Simulation summary

We ran MACE-MPA-0+D3(BJ) (machine-learned potential) on Mg₂GeO₄ in Cmc2₁, #36 and found that its volume per atom is 9.5 Å³/atom. When Mg2GeO4 (Fd-3m) is measured, the volume is 10.01 Å³/atom (diffraction).
We ran r2SCAN on Tl₄CdSb₄S in R3m, #160 and found that its calculated density is 6.841 g/cm^3, its average nearest-neighbour interatomic distance is 2.802 Å, its cell length a is 4.655 Å, its lattice parameter c is 56.23 Å and its avg. NN distance at the S site (4 neighbors) is 2.733 Å.
When Lu4SiGe3O14 in R-3m is calculated with HSE06, the theoretical Eg^dir is 5.775 eV.
We ran PET-MAD-S 1.6 (machine-learned potential) on B₂Al₂P₃Sb in R3m, #160 and found that its heat of formation is -0.08 eV atom⁻¹.
We ran SevenNet-l3i5 (machine-learned potential) on ReO3-type WO₃ (remark: without LO-TO splitting) and found that its top zone-centre optical mode is 587 cm^-1.
We ran PBEsol on Nb in Fddd, #70 (at 9 GPa) and found that its electronic density of states near the Fermi level (within about 0.2 eV) is 1.044 states/eV per atom and its average band velocity magnitude at EF is 5.955 10⁵ m/s.
When PdTl₂ClBr₃ in Amm2, #38 is calculated with r2SCAN, the volume per atom is 33.8 Å³/atom.
When hexagonal InGaO3 in P63/mmc (+0.75% shear strain between [0001] and [11-20]) is calculated with r2SCAN+D4 (remark: without LO-TO splitting), the top zone-centre optical mode is 681 cm^-1.